Within rev-vdW-DF2, Pt<sub>5</sub>SSe<sub>8</sub>Te (P3m1) (+2% equibiaxial strain in (0001)) is found to have a density of electronic states g(E) within roughly 0.4 eV on either side of the Fermi level of 0.326 states/eV per atom, a strain-induced change in total energy of 8.657 meV per atom and an average in-plane stress (tensile positive) of 3.322 GPa.
RhPd4Zn5 (P4/mmm) was studied in vdW-DF2, where its density of electronic states g(E) within roughly 0.2 eV on either side of the Fermi level equals 0.311 states/eV per atom.
Within PBEsol, Pd<sub>5</sub>AuIn<sub>4</sub> (P4/mmm) is found to have a V/N of 17 Å3/atom.
In<sub>4</sub>NPAs<sub>2</sub> (P-4m2) was studied in BEEF-vdW, where its isotropic shear modulus μ (Hill approximation) equals 27.66 GPa, its VRH-averaged elastic modulus E equals 71.65 GPa, its elastic stiffness coefficient c<sub>11</sub> equals 102.5 GPa, its elastic stiffness coefficient c<sub>12</sub> equals 29.52 GPa, its elastic stiffness coefficient c<sub>13</sub> equals 45.24 GPa and its elastic stiffness coefficient c<sub>33</sub> equals 80.52 GPa.
CdZn<sub>4</sub>O<sub>5</sub> (I4/mmm) (+2% equibiaxial strain in (001)) was studied in r²SCAN, where its V/N equals 11 Å3/atom.
Within HSE12, C54 RuAl<sub>2</sub> (-1% equibiaxial strain in (001)) is found to have a calculated minimum direct band gap of 1.956 eV.
SrPd4O8 (R-3m) (+1.5% biaxial strain in the (0001) plane) was studied in r²SCAN (remark: doubtful: the average over energy may be far from the value at the Fermi level itself, and can even change the other way), where its density of electronic states g(E) within roughly 0.4 eV on either side of the Fermi level equals 0.761 states/eV per atom.
C<sub>10</sub>H<sub>8</sub>Cl<sub>2</sub>CuI<sub>2</sub>N<sub>2</sub> (P-1) (+1.5% [100] uniaxial strain) was studied in rVV10, where its calculated bandgap equals 0.6 eV.
Within PBEsol, BaLi<sub>4</sub>As<sub>2</sub> (R-3m) is found to have a hole effective mass m<sub>h</sub>* harmonically averaged over directions of 0.361 m₀.
Within PBEsol, InAlP<sub>2</sub> (P-4m2) (+1% [001] uniaxial strain) is found to have a V/N of 23 Å3/atom.
tetragonal BaCoS<sub>2</sub> (P4/nmm) was studied in r²SCAN, where its net spin moment equals 0.6 μ_B/atom.
CdCu<sub>3</sub>S<sub>3</sub>Se (Pmm2) was studied in PBEsol, where its enthalpy of formation equals -0.3 eV/atom.
Be<sub>2</sub>Cd<sub>3</sub>SSe<sub>4</sub> (Imm2) was studied in r²SCAN, where its Debye temperature from elastic constants equals 261.2 K.
YTaBi<sub>2</sub>O<sub>8</sub> (Cmm2) was studied in SevenNet-0 (machine-learned potential) (remark: doubtful: the cells may differ in a second way, such as a distortion that only some of them made, so their differences needn't come from the stated change), where its ΔE relative to the Cmmm configuration equals -19.32 meV per atom.
Ti<sub>3</sub>Rh<sub>4</sub>Ni (P4/mmm) was studied in r²SCAN, where its cell parameter a equals 4.190 Å, its cell length c equals 6.421 Å, its ρ equals 9.042 g cm⁻³ and its mean NN distance equals 2.624 Å.
Tl<sub>2</sub>MnSnTe<sub>4</sub> (I-42m) (+2% equibiaxial strain in (001)) was studied in r²SCAN, where its lattice strain Δd/d<sub>0</sub> of the (001) planes equals -1.051 %.
FeCo<sub>2</sub>PtN (P4/mmm) (at 6 GPa) was studied in HSE06, where its calculated bandgap equals 0.0 eV.
Ce2Ru2Al2C (C2/m) (-1% uniaxial strain along [100]) was studied in PBEsol, where its calculated bandgap equals 0.0 eV.
LaBi (Fm-3m) was studied in PBEsol+SOC, where its density of electronic states g(E) within roughly 0.4 eV on either side of the Fermi level equals 0.258 states/eV per atom.
chalcopyrite AgGaSe<sub>2</sub> (at 1 GPa) was studied in PBEsol, where its V/N equals 24 Å3/atom. When AgGaSe2 (I-42d) at ambient pressure is measured, the volume is 24.26 Å³/atom (diffraction).
Within PET-OMat-S (machine-learned potential), MgCd<sub>3</sub>Ti<sub>4</sub>Bi<sub>4</sub> (Amm2) (remark: without LO-TO splitting) is found to have an ω<sub>max</sub>(Γ) of 233 cm⁻¹.
Within PBEsol, YUO<sub>4</sub> (P4/mmm) (+2.4% equibiaxial strain in (001)) is found to have a largest atomic spin magnetic moment of 1.085 Bohr magnetons, a strain-induced change in total energy of 20.28 meV per atom and an average in-plane stress (tensile positive) of 10.87 GPa.
Within r²SCAN, arsenopyrite-type IrN<sub>2</sub> is found to have a V/N of 9 Å3/atom.
Within PET-OMat-S (machine-learned potential), HgS (P42/mnm) is found to have an energy difference ΔE with respect to the P3m1 phase of 18.12 meV per atom.